Calculated properties

formula, symmetry, system, method, remark, result, observed
SnGeSiN4, "Pm, No. 6", -, DFT (PBE), -, electron effective mass m* 0.26 m_0, -
VBiC2, "P6_3mc, No. 186", -1.2% isotropic strain within the (0001) plane, PBE+D3(BJ), -, out-of-plane strain ε⊥ for the (0001) orientation 0.876 %, -
alabandite (manganese(II) sulfide), -, at a pressure of 12 GPa, SevenNet-l3i5 (machine-learned potential), not the ground state; without LO-TO splitting, highest optical phonon frequency at Γ 190 cm^-1, "MnS (rock salt, Fm-3m) at ambient pressure: highest zone-centre phonon = 185 cm⁻¹ (infrared reflectance)"
In6GaSb7, R3m, -, DFT (PBE), -, length of lattice vector a 4.652 angstrom; cell length c 79.76 angstrom; ρ_calc 5.367 g/cm3; average nearest-neighbor distance 2.832 angstrom; shortest bond length from Ga to its first coordination sphere 2.702 angstrom; longest Ga bond length in the first coordination shell 2.799 angstrom, -
gallium nitride (GaN), "P6_3/mmc, No. 194", -, GFN1-xTB (tight binding), -, mean atomic volume 11.3 Å³/atom, GaN (P63mc): volume = 11.52 Å³/atom (diffraction)
SnCa3I8, "P3m1, No. 156", -, rev-vdW-DF2, -, ΔEf -1.68 eV atom⁻¹, -
MoIrO5, "Amm2, No. 38", -2.4% isotropic strain within the (001) plane, DFT-LDA, -, calculated band gap 0.00 eV, -
NiAs-type CrTe, P63/mmc, -1% biaxial strain in the (0001) plane, SevenNet-0 (machine-learned potential), -, "total energy per atom referenced to zero strain 1.279 meV per atom; average in-plane normal stress (+ tensile, − compressive) -0.808 GPa", -
Ta3Se5S, -, ultrathin sheet, DFT (PBE), -, ΔEf -0.86 eV atom⁻¹, -
Ge2BiSbTe5, "P1, No. 1", -, DFT-LDA, doubtful: the gap is so narrow that the bands may be crossed or inverted, calculated band gap 0.08 eV, -
ordered RuCl2.5Br0.5, "Amm2, No. 38", -3% isotropic strain within the (001) plane, rev-vdW-DF2, -, mean atomic volume 22.0 Å³/atom, -
Sn2FeNb5, "I4/mcm, No. 140", -, DFT (PBE), -, net spin moment 0.19 Bohr magnetons per atom, -
A15 vanadium-gallium, -, -, WC, -, calculated band gap 0.00 eV, "band gap = 0 eV (β, Cr3Si type, a metal, no gap)"
D023 zirconium trialuminide, -, +4.5% isotropic strain within the (001) plane, PET-MAD-S 1.6 (machine-learned potential), -, mean atomic volume 18.4 Å³/atom, unstrained ZrAl3 (I4/mmm): volume = 17.26 Å³/atom (diffraction)
GeSi2O6, "C222, No. 21", at a pressure of 6 GPa, DFT (PBE), -, length of lattice vector a 5.123 angstrom; unit cell dimension b 8.864 angstrom; cell length c 5.690 angstrom; ρ_calc 2.889 g/cm3; average nearest-neighbor distance 1.632 angstrom; shortest bond length from Si to its first coordination sphere 1.612 angstrom, -
tantalum nitride (TaN), "P6_3mc, No. 186", -, DFT (PBEsol), -, density of states at the Fermi energy 0.230 states/eV per atom; avg. Fermi velocity vF 3.042 10⁵ m/s; E − E(P-62m) 463.7 meV per atom, -
TaNbC2, P3m1, -, DFT (PBE), -, K0 245 GPa, -
TiCo2CaO6, "R32, No. 155", -, DFT (PBEsol), -, mean atomic volume 9.3 Å³/atom, -
zinc metastannate (ZnSnO3), "R32, No. 155", -, PBEsol+D3, -, "calculated direct gap Eg,dir 1.147 eV", "ZnSnO3 (R-3): optical gap = 3.7 eV (at an unstated temperature, by optical absorption)"
RuNiGe2, Pmn21, -, DFT (PBE), -, length of lattice vector a 3.187 angstrom; unit cell dimension b 5.648 angstrom; cell length c 6.419 angstrom; ρ_calc 8.767 g/cm3; average nearest-neighbor distance 2.424 angstrom, -
alpha-quartz SiO2, P3221, -, PBE+D3, doubtful: it includes the strain energy of another functional's geometry, ΔEf -2.88 eV atom⁻¹, formation enthalpy = -910.94 kJ/mol (alpha quartz)
GeBiSbTe4, -, ultrathin sheet, r2SCAN meta-GGA, -, "calculated direct gap Eg,dir 1.103 eV", -
AlB3N3P, "Pmm2, No. 25", -, GW (G₀W₀@PBEsol), -, "calculated direct gap Eg,dir 2.454 eV", -
ordered InP0.75As0.25, "Amm2, No. 38", uniaxial [001] strain of +1%, DFT (PBEsol), -, length of lattice vector a 4.181 angstrom; unit cell dimension b 8.360 angstrom; cell length c 11.97 angstrom; ρ_calc 4.978 g/cm3; average nearest-neighbor distance 2.559 angstrom; shortest bond length from As to its first coordination sphere 2.605 angstrom, -
BaCsClI2, "P4/mmm, No. 123", -, HSE06@PBE, -, calculated band gap 4.60 eV, -
magnesium metasilicate (MgSiO3), "Imm2, No. 44", initial space group Imm2, DFT (PBEsol), -, mean atomic volume 8.7 Å³/atom, MgSiO3 (Pbca): volume = 10.39 Å³/atom (diffraction)
VTaO5, "P2_1/m, No. 11", +1.5% isotropic strain within the (010) plane, r2SCAN meta-GGA, doubtful, electron effective mass m* 2.49 m_0, -
alpha-quartz-type FePO4, P3121, -, r2SCAN meta-GGA, not the ground state, length of lattice vector a 5.045 angstrom; cell length c 11.26 angstrom; ρ_calc 3.027 g/cm3; average nearest-neighbor distance 1.587 angstrom; shortest interatomic distance involving Fe 1.857 angstrom, "a = 5.027, c = 11.234 Å (293 K, diffraction), density = 3.02 g/cm³ (α, trigonal)"
In2AuCo, "Cmmm, No. 65", +3% biaxial (100) strain at constant perpendicular cell length, PET-OMat-S (machine-learned potential), -, "total energy per atom referenced to zero strain 17.78 meV per atom; average in-plane normal stress (+ tensile, − compressive) 4.232 GPa", -
spinel cadmium chromium selenide, -, -, DFT (PBEsol), -, ΔEf -0.50 eV atom⁻¹, -
LiAgSbNi3O8, "R3m, No. 160", -, PET-OMat-S (machine-learned potential), -, Hill shear modulus 32.76 GPa; polycrystalline Young's modulus (Hill) 89.61 GPa; elastic constant C11 150.2 GPa; elastic constant C12 88.70 GPa; elastic constant C13 84.30 GPa; elastic constant C33 210.8 GPa, -
ordered BiSbS1.5Se1.5, "R3m, No. 160", -, PET-OMat-S+D3(BJ) (machine-learned potential), -, ΔEf -0.35 eV atom⁻¹, -